| formula | symmetry | system | experiment | theory | volume [Å³/atom] |
|---|---|---|---|---|---|
| W5Ag | Cmmm | - | - | BLYP | 17.0 |
| cristobalite-type aluminum phosphate | I-4 | -3% biaxial strain in the (001) plane | unstrained AlPO4 (P3121): volume = 12.89 Å³/atom (diffraction) | DFT-LDA | 14.6 |
| TiMnPt2 | I4/mmm | - | - | HSE06 hybrid DFT | 15.2 |
| Y2In2GaN5 | R-3m | - | - | r2SCAN meta-GGA | 12.7 |
| Ga2AlPSb2 | P3m1 | -1.5% uniaxial strain along [1-100] | - | DFT (PBEsol) | 25.7 |
| Fr2K2OBrCl | I4mm | - | - | HSE06 hybrid DFT | 36.6 |
| CuPtF6 | R-3 | -2% uniaxial strain along [0001] | unstrained CuPtF6 (P-1): volume = 12.28 Å³/atom (diffraction) | SevenNet-0 (machine-learned potential) | 13.0 |
| ZrVN2 | P-6 | - | - | optB86b-vdW | 11.1 |
| Sc3ZrCu2 | P4/mmm | +2.4% biaxial strain in the (001) plane | - | vdW-DF3-opt2 | 19.1 |
| MgAg2SnSe4 | I-42m | -0.5% biaxial strain in the (100) plane | - | SevenNet-l3i5+D3(BJ) (machine-learned potential) | 27.1 |
| BaMgAg2Zn | Imm2 | - | - | HISS | 25.5 |
| ordered Hf0.2Ti0.8S2 | C2/m | +1.6% biaxial strain in the (001) plane | - | r2SCAN+rVV10 | 20.4 |
| WNi4 | I4/m | - | volume = 11.67 Å³/atom (diffraction) | HISS | 11.1 |
| Be2Ge2PBiAs2 | C2 | - | - | r2SCAN meta-GGA | 20.9 |
| BiPO4 | I41/a | - | BiPO4 (P21/m): volume = 13.44 Å³/atom (diffraction) | DFT (PBEsol) | 11.7 |
| AlB4N5 | I-4m2 | - | - | DFT (PBEsol) | 6.7 |